{"compound": "O3-type NaCrS2", "space_group": "R-3m", "method": "vdW-DF-cx", "average volume per atom [Å³/atom]": 17.7, "expt.": "volume 17.67 Å³/atom (4 K, diffraction)"}
{"compound": "cubic NaGe", "space_group": "Fd-3m", "method": "SevenNet-l3i5 (machine-learned potential)", "average volume per atom [Å³/atom]": 22.6}
{"compound": "orthorhombic In4PNSb2", "space_group": "Pmm2", "method": "PBEsol", "formation enthalpy [eV/atom]": 0.10}
{"compound": "hexagonal-diamond Ge", "system": "initial structure: lonsdaleite", "method": "MACE-MPA-0 (machine-learned potential)", "θD^el [K]": 349.2, "expt.": "Ge (Fd-3m): Debye temperature 374 K"}
{"compound": "trigonal HgCdAsCl", "space_group": "P3m1", "system": "in the CdHgPCl lattice", "method": "PBE", "electronic DOS in a window of about ±0.2 eV centered on the Fermi energy [states/eV per atom]": 0.181, "average band velocity magnitude at EF [10⁵ m/s]": 3.547}
{"compound": "rhombohedral GeSi7", "space_group": "R3m", "method": "PBE", "formation enthalpy [eV/atom]": 0.01}
{"compound": "TlIn2", "space_group": "P6/mmm", "method": "PBEsol", "ħω_p (directional average) [eV]": 8.048, "in-plane Drude plasma frequency [eV]": 8.167, "intraband plasma frequency ωp (E ∥ c) [eV]": 7.804, "orientationally averaged ρλ figure of merit [10⁻¹⁶ Ω m²]": 9.396, "basal-plane ρλ [10⁻¹⁶ Ω m²]": 9.024, "ρ0λ along c [10⁻¹⁶ Ω m²]": 10.24}
{"compound": "Mg2SSe", "space_group": "P-4m2", "system": "-0.5% uniaxial strain along [110]", "method": "WC", "strain energy Es [meV/atom]": 0.060, "longitudinal stress in uniaxial tension (+) or compression (−) [GPa]": -0.124}
{"compound": "V2PtNiSi2", "space_group": "R3m", "method": "PBEsol", "average volume per atom [Å³/atom]": 14.6}
{"compound": "monoclinic CoIrGeSi", "space_group": "P2_1", "method": "PBE", "a-axis lattice constant [Å]": 4.708, "lattice parameter b [Å]": 4.658, "unit-cell parameter c [Å]": 4.766, "D_calc [g/cc]": 11.18, "avg. NN distance rNN [Å]": 2.400, "conventional unit-cell parameter β [degrees]": 90.89}
{"compound": "ScGa2N3", "space_group": "P3m1", "method": "HSE06", "calculated direct gap Eg,dir [eV]": 3.289}
{"compound": "tetragonal InZn2PO2", "space_group": "I4/mmm", "method": "PBEsol", "D_calc [g/cc]": 5.826, "avg. NN distance rNN [Å]": 2.192, "a-axis lattice constant [Å]": 3.834, "unit-cell parameter c [Å]": 11.96, "mean bond length between the Zn site and its 4 nearest neighbours [Å]": 2.025}
{"compound": "TaWMo2Si8", "space_group": "I-4m2", "method": "AM05", "electronic DOS in a window of about ±0.4 eV centered on the Fermi energy [states/eV per atom]": 0.233}
{"compound": "tetragonal Sn4SeTe3", "space_group": "P4/mmm", "system": "-3% (001) biaxial strain", "method": "PBEsol", "average volume per atom [Å³/atom]": 28.2}
{"compound": "monoclinic Zr3Hf3N4O6", "space_group": "Cm", "system": "under uniaxial strain of +3% in the [010] direction, other dimensions fixed", "method": "PBE", "remark": "doubtful", "mh* (harmonic average over directions) [mₑ]": 1.791}
{"compound": "monoclinic GeSi2N4", "space_group": "Pm", "system": "under an applied pressure of 3 GPa", "method": "LDA", "calculated direct gap Eg,dir [eV]": 4.104}